{"compound": "CaZrO3", "space_group": "R3c", "method": "LMBJ", "computed band-gap energy [eV]": 5.49}
{"compound": "CoAl2Cu", "space_group": "P4/mmm", "method": "optB86b-vdW", "density of states N(E) averaged over approximately EF ± 0.4 eV [states/eV per atom]": 0.416, "DOS spin polarization near EF [%]": -3.56, "largest single-site spin moment (m_max) [μ_B]": 0.454}
{"compound": "rhombohedral double perovskite Ba2BiTaO6", "system": "at a pressure of 10 GPa", "observed": "Ba2BiTaO6 (R-3): band gap = 3.2 eV (film, 40 nm, optical absorption)", "method": "DFT (PBEsol)", "computed direct gap Eg,dir [eV]": 2.267}
{"compound": "layered LiCoO2", "system": "+3.6% [1-100] uniaxial strain, lateral dimensions fixed", "method": "hybrid DFT (HSE06)", "computed band-gap energy [eV]": 4.06}
{"compound": "ordered Si0.5Ge0.5", "space_group": "P-6m2", "method": "DFT (LDA)", "V/N [Å³/atom]": 20.9}
{"compound": "FrScTe2", "space_group": "P63/mmc", "method": "r2SCAN+SOC", "formation enthalpy [eV atom⁻¹]": -1.44}
{"compound": "V8Pd", "space_group": "I4/mmm", "system": "at a pressure of 4.5 GPa", "method": "DFT (r2SCAN)", "minimum optical phonon frequency ω_min at the Γ point (imaginary modes negative) [cm^-1]": 149.3}
{"compound": "LaYZn2In2", "space_group": "P-3m1", "method": "DFT (LDA)", "remark": "doubtful: it includes the strain energy of another functional's geometry", "formation enthalpy [eV atom⁻¹]": -0.51}